Q: What does GW (G0W0 from PBEsol) give for ordered Cd<sub>0.25</sub>Zn<sub>0.75</sub>O (P3m1, trigonal)?
A: The theoretical band gap is 0.95 eV.
When Cd0.25Zn0.75O (alloy, P63mc) is measured, the band gap is 2.46 eV (film, near-band-edge luminescence).

Task: estimate the DFT-r2SCAN result for Hf<sub>2</sub>SrBaO<sub>6</sub> (Fm-3m, cubic).
Answer: volume 14.1 Å³ per atom

Q: What does DFT-PBEsol give for an ultrathin sheet of VNbS<sub>2</sub>Se<sub>2</sub>?
A: The work function is 5.17 eV.

Task: estimate the WC result for Al<sub>3</sub>Cu<sub>3</sub>Ir<sub>2</sub> (C2/m, monoclinic) (remark: doubtful: it includes the strain energy of another functional's geometry).
Answer: formation energy -0.41 eV per atom

Task: estimate the DFT-PBE result for ZrHf<sub>2</sub>Lu (Pmm2, orthorhombic).
Answer: lowest optical phonon at the zone centre (negative if imaginary) 69.20 cm⁻¹

Task: estimate the DFT-r2SCAN result for Mg<sub>4</sub>GeSiO<sub>8</sub> (P3m1, trigonal).
Answer: theoretical band gap 4.75 eV

Task: estimate the DFT-r2SCAN result for an ultrathin sheet of GeBi<sub>2</sub>Te<sub>4</sub> (isotropic in-plane strain of +6%) (remark: doubtful).
Answer: work function 5.76 eV

Q: What does DFT-r2SCAN give for corundum-type indium oxide?
A: The theoretical smallest direct gap is 1.808 eV.
Measurements on In2O3 (bixbyite, Ia-3) find a band gap of 2.9 eV.

Q: What does DFT-PBE give for ordered Sc<sub>0.5</sub>In<sub>0.5</sub>N (P4/mmm, tetragonal)?
A: The volume is 12.3 Å³ per atom.

Q: What does DFT-PBE give for TiCrIr2B2 (P-62m)?
A: The volume is 11.3 Å³ per atom.

Task: estimate the DFT (LDA) result for Cu4Mn (R-3m) (at 4.5 GPa).
Answer: density of states within about 0.2 eV of the Fermi level 0.704 states/eV per atom, spin polarisation near the Fermi level 7.47 % and largest spin moment on one atom 1.890 μB

Task: estimate the DFT-PBEsol result for WNb<sub>3</sub>O<sub>8</sub> (Immm, orthorhombic) (ε = -1.5% along [010], all other strain components zero).
Answer: mean distance to the nearest neighbour 1.986 Å, shortest distance from Nb to its first shell of neighbours 1.969 Å and longest distance from Nb to its first shell of neighbours 2.074 Å

Task: estimate the LDA+U result for perovskite RbMnF3 (Pm-3m).
Answer: volume 14.3 Å³ per atom

Task: estimate the DFT-PBEsol result for PtPdSi<sub>2</sub> (P2<sub>1</sub>/m, monoclinic) (-0.5% axial strain in the [010] direction).
Answer: longest distance from Pt to its first shell of neighbours 2.916 Å and mean transverse strain 0.193 %

Task: estimate the DFT-PBE result for Hf3NbSe8 (Pm-3m) (at 4.5 GPa).
Answer: volume 22.1 Å³ per atom

Q: What does DFT-PBE give for rock-salt indium nitride?
A: The Poisson's ratio (Hill average) is 0.256, the longitudinal speed of sound in a polycrystal is 5.884 km/s, the transverse speed of sound in a polycrystal is 3.370 km/s and the elastic Debye temperature is 473.5 K.
Experiment gives InN (P63mc) a Debye temperature of 660 K (298 K).

Task: estimate the DFT-PBEsol result for In2Al2As3Bi (Pm).
Answer: lowest optical phonon at the zone centre (negative if imaginary) 41.97 cm⁻¹

Task: estimate the DFT-r2SCAN result for Ba2TiVO6 (P4/mmm) (+3% uniaxial strain along [001]).
Answer: lattice constant a 3.928 Å, lattice constant c 8.209 Å, density 6.156 g/cm³, mean distance to the nearest neighbour 2.141 Å, shortest distance from V to its first shell of neighbours 1.964 Å and longest distance from V to its first shell of neighbours 2.038 Å

Task: estimate the MACE-MPA-0 (machine-learned potential) result for Fe2PtNi9 (P4/mmm).
Answer: lowest optical phonon at the zone centre (negative if imaginary) 91.30 cm⁻¹

Q: What does SevenNet-l3i5 (machine-learned potential) give for TiHfMn<sub>2</sub>O<sub>6</sub> (R3, rhombohedral) ((0001)-plane biaxial strain: -1%)?
A: The energy relative to the unstrained cell is 2.232 meV/atom and the mean in-plane stress, positive in tension is -3.064 GPa.

Task: estimate the PET-OMat-S (machine-learned potential) result for FePd (C2/m).
Answer: shear modulus (Hill average) 43.58 GPa, Young's modulus (Hill average) 119.5 GPa, Poisson's ratio (Hill average) 0.370, longitudinal speed of sound in a polycrystal 4.671 km/s, transverse speed of sound in a polycrystal 2.119 km/s and elastic Debye temperature 296.0 K

Q: What does PBE+D3(BJ) give for Ti2SeTe3 (P3m1) (remark: doubtful)?
A: The density of states within about 0.2 eV of the Fermi level is 0.468 states/eV per atom.

Q: What does DFT-PBE give for Ta<sub>2</sub>ZrC<sub>3</sub> (C2/c, monoclinic)?
A: The formation energy is -0.76 eV per atom.

Q: What does DFT (LDA) give for ZnSiO3 (C2/m)?
A: The volume is 9.2 Å³ per atom.
Experimentally, ZnSiO3 (C2/c) has a volume of 11.05 Å³/atom (diffraction).